- ScCuSTe (Pmm2): r2SCAN lattice constant a 4.029 Å, lattice constant b 4.803 Å, lattice constant c 4.489 Å, density 5.126 g/cm³, mean distance to the nearest neighbour 2.460 Å, shortest distance from S to its first shell of neighbours 2.331 Å
- Be4CuAl (F-43m), (110) in-plane biaxial strain of -1.5%: PBE density 3.734 g/cm³, mean distance to the nearest neighbour 2.261 Å, shortest distance from Cu to its first shell of neighbours 2.500 Å, longest distance from Cu to its first shell of neighbours 2.653 Å, strain normal to the (110) plane 0.582 %
- In3AlO6 (R3): SevenNet-l3i5 (machine-learned potential) (remark: without LO-TO splitting) highest zone-center phonon frequency 614 cm-1
- RuNi2Si6 (Immm): LAK density of states within about 0.2 eV of the Fermi level 0.210 states/eV per atom
- SnPt2S6 (P-3m1), +2% biaxial strain in the (0001) plane, other dimensions held: PBE+D3(BJ) energy relative to the unstrained cell 10.64 meV/atom, mean in-plane stress, positive in tension 4.378 GPa
- ScNi2Se3F (P-6m2): PET-OMat-S (machine-learned potential) shear modulus (Hill average) 33.75 GPa, Young's modulus (Hill average) 89.44 GPa, elastic constant C11 140.2 GPa, elastic constant C12 79.29 GPa, elastic constant C13 53.25 GPa, elastic constant C33 122.3 GPa
- MgCd3Zn4O8 (Pm), uniaxial [001] strain of +0.75%: PBEsol energy relative to the unstrained cell 0.248 meV/atom, uniaxial stress, positive in tension 0.871 GPa
- Ba2ZrTiO6 (Fm-3m), (001) in-plane biaxial strain of +1.5%: PET-OMat-S (machine-learned potential) energy relative to the unstrained cell 5.801 meV/atom, mean in-plane stress, positive in tension 4.279 GPa
- HfNbN2 (P4/mmm): PBEsol volume 10.9 Å³/atom
- CsCrP2Se7 (C2), uniaxial [100] strain of +1%: PBEsol+U largest spin moment on one atom 3.180 μB
- Hf5SnN6 (C2/m): PBEsol mean distance from the Hf site to its 6 nearest neighbours 2.270 Å
- CoV2RuO6 (R3): rSCAN (remark: doubtful) net magnetic moment 0.50 μB/atom
- LiAc4HgGe2 (R-3m): r2SCAN volume 31.0 Å³/atom
- ZnSnSb2 (I-42d), -0.8% uniaxial strain along [001]: PBEsol lattice constant a 6.295 Å, lattice constant c 12.52 Å, density 5.724 g/cm³, mean distance to the nearest neighbour 2.674 Å, shortest distance from Zn to its first shell of neighbours 2.624 Å, longest distance from Zn to its first shell of neighbours 2.624 Å; vs experiment: unstrained ZnSnSb2 (chalcopyrite, I-42d): a = 6.273, c = 12.546 Å (298 K), density 5.752 g/cm³ (X-ray)
- Li3Ni3AgO8 (R-3m), at 10 GPa: PBEsol density of states within about 0.4 eV of the Fermi level 0.523 states/eV per atom, spin polarisation near the Fermi level 50.19 %, largest spin moment on one atom 0.573 μB
- InCo3BiS2 (R-3m): MACE-MPA-0 (machine-learned potential) lowest optical phonon at the zone centre (negative if imaginary) 68.31 cm⁻¹
- CaMgOS (R3m): HSE06@PBE calculated smallest direct gap 3.285 eV
- MgZn3O4 (Pm): PBEsol mean electron effective mass 0.20 m_e
- InGaPAs (Pm), (100) in-plane biaxial strain of +1.2%: LDA volume 23.6 Å³/atom
- BaAg2Se2 (I4/mmm): PBE lowest optical phonon at the zone centre (negative if imaginary) 44.63 cm⁻¹
- anatase-type ZrO2 (I4_1/amd): r2SCAN volume 14.4 Å³/atom; vs experiment: ZrO2 (P21/c): volume 11.73 Å³/atom (298 K, diffraction)
- LiAuO (I4/mmm): PBE lowest optical phonon at the zone centre (negative if imaginary) 55.92 cm⁻¹
- MnZn (Pm-3m): PET-OMat-S (machine-learned potential) shear modulus (Hill average) 30.19 GPa, Young's modulus (Hill average) 81.05 GPa, elastic constant C11 86.91 GPa, elastic constant C12 85.06 GPa, elastic constant C44 96.22 GPa, Poisson's ratio (Hill average) 0.342
- HfPtSe4 (C2/m), biaxially strained by +2% in the (100) plane, cell otherwise fixed: vdW-DF-C09 energy relative to the unstrained cell 7.436 meV/atom, mean in-plane stress, positive in tension 2.555 GPa